First-principles data

Calculations on Na3WO3F3 [R3] with r2SCAN+D3(BJ) yield a mean electronic relative permittivity of 2.417, a long-wavelength refractive index (mean over directions) of 1.554 and a birefringence (extraordinary less ordinary index) of -0.082.

Calculations on coesite (silica) ((100) plane strained biaxially by -1.2%) with r2SCAN+D3(BJ) yield a mean electronic relative permittivity of 2.555 and a long-wavelength refractive index (mean over directions) of 1.599. Experiment gives unstrained SiO2 (coesite, C2/c) a refractive index of 1.595 (at 589 nm, mean index, natural mineral). Experiment gives unstrained SiO2 (phase not stated) an electronic permittivity of 2.37.

With PBEsol, we obtain for Cs2Ga2Br5Cl [P1] a mean electronic relative permittivity of 3.063 and a long-wavelength refractive index (mean over directions) of 1.750.

Calculations on scheelite-type yttrium orthovanadate with r2SCAN+D3(BJ) yield a mean electronic relative permittivity of 4.617, a long-wavelength refractive index (mean over directions) of 2.149 and a birefringence (extraordinary less ordinary index) of -0.092. Experiment gives YVO4 (I41/amd) a size of the birefringence of 0.2225 (single crystal, at 633 nm, 298 K). Experiment gives YVO4 (tetragonal, I41/amd) a refractive index of 2.1 (single crystal, average index).

Calculations on AgAlGeSe4 [I-4] with r2SCAN+D3(BJ) yield a mean electronic relative permittivity of 6.977 and a long-wavelength refractive index (mean over directions) of 2.641.

With EV93, we obtain for Al1 Ga1 In2 Te6 [P1, no. 1] (remark: doubtful) a mean electronic relative permittivity of 9.543 and a long-wavelength refractive index (mean over directions) of 3.089.

Calculations on B3 beryllium selenide ((001) plane strained biaxially by -0.5%) with LDA yield a mean electronic relative permittivity of 6.124, a long-wavelength refractive index (mean over directions) of 2.475 and a birefringence (extraordinary less ordinary index) of 0.008. When unstrained BeSe (F-43m) is measured, the electronic permittivity is 6.1.

With r2SCAN+D3(BJ)-ATM, we obtain for Au2 Ba1 S3 Se1 Si1 [P1, no. 1] a mean electronic relative permittivity of 5.864 and a long-wavelength refractive index (mean over directions) of 2.422.

With r²SCAN, we obtain for Na1 S1 Se1 Y1 [Cmmm, no. 65] a mean electronic relative permittivity of 5.570 and a long-wavelength refractive index (mean over directions) of 2.360.

With r²SCAN, we obtain for Co4 Nb1 Si4 Ta3 [P-43m, no. 215] a mean electronic relative permittivity of 18.51, a long-wavelength refractive index (mean over directions) of 4.303 and a birefringence (extraordinary less ordinary index) of 0.000.

With PBEsol, we obtain for Be1 Cd4 Mg1 Se2 Te4 [C2, no. 5] (uniaxial [010] strain of +2%) (remark: doubtful) a mean electronic relative permittivity of 7.912 and a long-wavelength refractive index (mean over directions) of 2.813.

With PBEsol, we obtain for Al2 S3 Se1 Zn1 [Cm, no. 8] a mean electronic relative permittivity of 5.730 and a long-wavelength refractive index (mean over directions) of 2.394.

Calculations on Ba2 Cl1 P1 [R-3m, no. 166] with PBEsol (remark: doubtful) yield a mean electronic relative permittivity of 5.905 and a long-wavelength refractive index (mean over directions) of 2.430.

Calculations on Rb2InBiBr5Cl [P1] with PBEsol (remark: doubtful) yield a mean electronic relative permittivity of 5.070 and a long-wavelength refractive index (mean over directions) of 2.252.

With PBEsol, we obtain for As2 Ba1 Na4 [R-3m, no. 166] (remark: doubtful) a mean electronic relative permittivity of 9.710 and a long-wavelength refractive index (mean over directions) of 3.116.

With AK13, we obtain for Hf2 S2 Se4 Zr1 [P-3m1, no. 164] a mean electronic relative permittivity of 8.089 and a long-wavelength refractive index (mean over directions) of 2.844.

With PBEsol, we obtain for Ba1 Ca1 I4 [Cmmm, no. 65] a mean electronic relative permittivity of 3.593 and a long-wavelength refractive index (mean over directions) of 1.895.

With r²SCAN, we obtain for Cl6 Li1 Sr1 Tl1 [P312, no. 149] a mean electronic relative permittivity of 3.166 and a long-wavelength refractive index (mean over directions) of 1.779.

With PBEsol, we obtain for Cs1 P1 Zn1 [P-6m2, no. 187] (remark: doubtful) a mean electronic relative permittivity of 8.497 and a long-wavelength refractive index (mean over directions) of 2.915.

Calculations on S1 Te1 Tl1 [P1, no. 1] ((001) plane strained biaxially by +1.5%) with r²SCAN (remark: doubtful) yield a mean electronic relative permittivity of 9.863 and a long-wavelength refractive index (mean over directions) of 3.140.

Calculations on Hg2 Mg1 S5 Zn2 [I-4m2, no. 119] with PBEsol (remark: doubtful) yield a mean electronic relative permittivity of 7.310 and a long-wavelength refractive index (mean over directions) of 2.704.

Calculations on Bi4 Ir4 S1 Se3 [R3, no. 146] with PBEsol (remark: doubtful) yield a mean electronic relative permittivity of 24.44 and a long-wavelength refractive index (mean over directions) of 4.944.

Calculations on Cs4OBrI [I4mm] with r²SCAN (remark: doubtful) yield a mean electronic relative permittivity of 2.744 and a long-wavelength refractive index (mean over directions) of 1.657.

With PBEsol, we obtain for Bi2 Mg1 Rb2 Sr1 [P-4m2, no. 115] (remark: doubtful) a mean electronic relative permittivity of 8.698 and a long-wavelength refractive index (mean over directions) of 2.949.

Calculations on Lu1 O3 Sc1 [P-6m2, no. 187] with LDA yield a mean electronic relative permittivity of 3.943, a long-wavelength refractive index (mean over directions) of 1.986 and a birefringence (extraordinary less ordinary index) of 0.341.

Calculations on Au3 S3 Se1 V1 [R3m, no. 160] with PBEsol (remark: doubtful) yield a mean electronic relative permittivity of 9.447 and a long-wavelength refractive index (mean over directions) of 3.074.

Calculations on Be1 Hg1 S4 Zn2 [R3m, no. 160] (uniaxial [1-100] strain of +1.5%) with PBEsol (remark: doubtful) yield a mean electronic relative permittivity of 6.810 and a long-wavelength refractive index (mean over directions) of 2.610.

Calculations on Ir1 K1 S2 [R3m, no. 160] with PBEsol (remark: doubtful) yield a mean electronic relative permittivity of 8.974, a mean lattice thermal conductivity at 300 K of 16.96 W/(m K), a lattice thermal conductivity across the c axis at 300 K of 23.86 W/(m K), a lattice thermal conductivity along the c axis at 300 K of 3.148 W/(m K), a mean lattice thermal conductivity at 300 K with a single isotope of each element of 17.44 W/(m K) and a long-wavelength refractive index (mean over directions) of 2.996.

With AK13, we obtain for Na2ScAsS4 [P2/m] a mean electronic relative permittivity of 6.444 and a long-wavelength refractive index (mean over directions) of 2.538.

Calculations on Lu1 Mg1 N1 O1 [Pmma, no. 51] with PBEsol (remark: doubtful) yield a mean electronic relative permittivity of 5.069 and a long-wavelength refractive index (mean over directions) of 2.252.

Calculations on Ca1 Cl4 Cs1 Rb1 [I4mm, no. 107] (+2.4% (001) biaxial strain, out-of-plane dimension fixed) with PBEsol yield a mean electronic relative permittivity of 2.528, a long-wavelength refractive index (mean over directions) of 1.590 and a birefringence (extraordinary less ordinary index) of 0.005.

Calculations on Cs2 H9 Mg3 Rb1 [R-3m, no. 166] with PBEsol yield a mean electronic relative permittivity of 3.746, a long-wavelength refractive index (mean over directions) of 1.935 and a birefringence (extraordinary less ordinary index) of 0.020.